DFT results

According to DFT-PBE, ordered Hf$_{0.2}$Ti$_{0.8}$N in I4/m, No. 87 (+3% [001] uniaxial strain) has an atomic volume of 10.3 Å³ per atom. At the SevenNet-l3i5 (machine-learned potential) level, VPtSi in F-43m, No. 216 shows an atomic volume of 16.4 Å³ per atom. At the DFT-PBEsol level, Ti$_{2}$CSi in R-3m, No. 166 (under biaxial strain of +0.75% in the (10-10) plane) shows an atomic volume of 12.9 Å³ per atom. According to rVV10, 2H-tungsten ditelluride in P6$_{3}$/mmc, No. 194 (-0.75% [1-100] uniaxial strain) has an atomic volume of 26.5 Å³ per atom. At the DFT-PBEsol level, thallium bismuth selenide (TlBiSe$_{2}$) in R-3m, No. 166 (under biaxial strain of +2.4% in the (0001) plane) shows an atomic volume of 29.3 Å³ per atom. According to DFT (r2SCAN), pyrochlore La2Ti2O7 in Fd-3m (+3% biaxial strain in the (110) plane) has an atomic volume of 13.4 Å³ per atom. Experiment gives unstrained La2Ti2O7 (P21) a volume of 12.65 Å³/atom (diffraction). According to rigid-ion Morse (force field), ordered Zr$_{0.5}$Ti$_{0.5}$O$_{2}$ in Pmn2$_{1}$, No. 31 has an atomic volume of 19.3 Å³ per atom. At the MACE-MPA-0 (machine-learned potential) level, BaPbZr2O6 in Pmm2 shows an atomic volume of 15.3 Å³ per atom. According to DFT (LDA), TiMo3N2 in Imm2 (+2% biaxial strain in the (001) plane) has an atomic volume of 11.8 Å³ per atom. At the DFT-PBE level, monoclinic tungsten trioxide in P2$_{1}$/c, No. 14 (-1.6% [100] uniaxial strain) shows an atomic volume of 14.2 Å³ per atom. In experiments on unstrained WO3 (P21/c), the volume is 13.22 Å³/atom (diffraction). According to DFT-PBE, half-Heusler NdPdBi (remark: not the ground state) has an atomic volume of 27.2 Å³ per atom. According to DFT-PBE, In4GaN3As2 in R3m has an atomic volume of 19.9 Å³ per atom. According to DFT (LDA), Hf$_{2}$Ru$_{2}$AsP in P-6, No. 174 (under biaxial strain of -2% in the (0001) plane) has an atomic volume of 14.7 Å³ per atom. According to PET-OMat-S (machine-learned potential), Cu5S2Se2Te in R3m has an atomic volume of 20.2 Å³ per atom. According to SevenNet-l3i5 (machine-learned potential), Sr₂HfRuO₆ in I4/m (uniaxial strain ∥ [110]: +2.4%) has an atomic volume of 13.4 Å³ per atom. At the DFT-PBEsol level, AlAg3 in Pm-3m shows an atomic volume of 16.2 Å³ per atom. At the r²SCAN+rVV10 level, MoRu in P4/mmm, No. 123 shows an atomic volume of 14.5 Å³ per atom. At the DFT-PBE level, FePtNi$_{3}$ in I4mm, No. 107 (under biaxial strain of +2% in the (001) plane) shows an atomic volume of 12.3 Å³ per atom. According to DFT-PBE, SiZrO$_{4}$ in P-4m2, No. 115 has an atomic volume of 10.6 Å³ per atom. Experiment gives SiZrO4 (I41/amd) a volume of 10.99 Å³/atom (diffraction). At the SCAN level, AlLuTa$_{2}$O$_{8}$ in P2, No. 3 shows an atomic volume of 11.2 Å³ per atom. At the PET-OMAD-S (machine-learned potential) level, GeSi$_{2}$ in Imm2, No. 44 (external pressure of 2 GPa) shows an atomic volume of 20.3 Å³ per atom. At the EAM (force field) level, NiAl3 in Cmmm (remark: doubtful: it relaxed to a cell whose proportions differ from the given one's by over 8%) shows an atomic volume of 15.3 Å³ per atom. At the BLYP level, Heusler AuAgZn$_{2}$ (under biaxial strain of +2.4% in the (001) plane) shows an atomic volume of 17.5 Å³ per atom. As measured, unstrained AuAgZn2 (Fm-3m) has a volume of 15.60 Å³/atom (diffraction). According to DFT-PBEsol, BaLa2ZrO6 in P21/c (-1% uniaxial strain along [010]) has an atomic volume of 16.8 Å³ per atom. At the DFT-PBEsol level, Na$_{2}$HCl in R-3m, No. 166 (under biaxial strain of +0.5% in the (10-10) plane) shows an atomic volume of 18.3 Å³ per atom. According to PET-OMat-S (machine-learned potential), LaYN2 in P4/mmm has an atomic volume of 16.8 Å³ per atom. According to SevenNet-l3i5 (machine-learned potential), heptascandium decachloride (Sc$_{7}$Cl$_{10}$) in C2/m, No. 12 (under biaxial strain of -1.5% in the (001) plane) has an atomic volume of 25.8 Å³ per atom. Measurements on unstrained Sc7Cl10 (C2/m) find a volume of 23.71 Å³/atom (diffraction). According to LAK, ZrTi$_{6}$N$_{7}$ in R-3m, No. 166 has an atomic volume of 10.2 Å³ per atom. At the DFT-PBEsol level, Al$_{3}$V$_{3}$As$_{8}$ in R3, No. 146 shows an atomic volume of 24.3 Å³ per atom. At the PET-OMat-S (machine-learned potential) level, Al$_{2}$CoNi in P4/mmm, No. 123 shows an atomic volume of 11.8 Å³ per atom. At the MACE-MPA-0 (machine-learned potential) level, fluorite-type chromium dihydride (remark: not the ground state) shows an atomic volume of 5.8 Å³ per atom. According to DFT-PBEsol, Tl$_{2}$Ga$_{2}$SbBi$_{3}$ in Pm, No. 6 has an atomic volume of 27.8 Å³ per atom.